| crystal | symmetry | system | lab value | theory | remark | result |
|---|---|---|---|---|---|---|
| ordered Sc$_{0.625}$Ga$_{0.375}$N | No. 10 | - | - | DFT (LDA) | doubtful: it includes the strain energy of another functional's geometry | energy of formation -1.53 eV/atom |
| ordered Sn$_{0.5}$Ge$_{0.5}$Se | No. 12 | - | - | DFT (r2SCAN) | - | shortest distance from Sn to its first shell of neighbours 2.977 Å; longest distance from Sn to its first shell of neighbours 2.979 Å |
| ordered In$_{0.125}$Ga$_{0.375}$Al$_{0.5}$N | No. 156 | uniaxial strain ∥ [0001]: +2.25% | - | DFT-PBEsol | - | volume 11.5 Å³/atom |
| NaNbO3 | Pm-3m | at 8 GPa | - | PET-OMat-S+D3(BJ) (machine-learned potential) | without LO-TO splitting | top optical phonon 590 cm-1 |
| Ti$_{3}$S$_{2}$Te$_{4}$ | No. 156 | - | - | r2SCAN+rVV10 | - | density of states within about 0.2 eV of the Fermi level 0.405 states/eV per atom |
| MgZnSnO$_{4}$ | No. 8 | - | - | hybrid DFT (HSE06) | - | calculated smallest direct gap 3.609 eV; median energy of the optical transitions 11.16 eV |
| Ni3Co4Al | P4/mmm | on the lattice of Ti3Co4Al | - | SCAN | - | density of states within about 0.2 eV of the Fermi level 0.794 states/eV per atom; spin polarisation near the Fermi level -58.49 %; largest spin moment on one atom 1.887 μB |
| InBi | No. 129 | - | volume = 29.88 Å³/atom (diffraction) | DFT-PBEsol | doubtful: it relaxed to a cell whose proportions differ from the given one's by over 8% | volume 29.3 Å³/atom |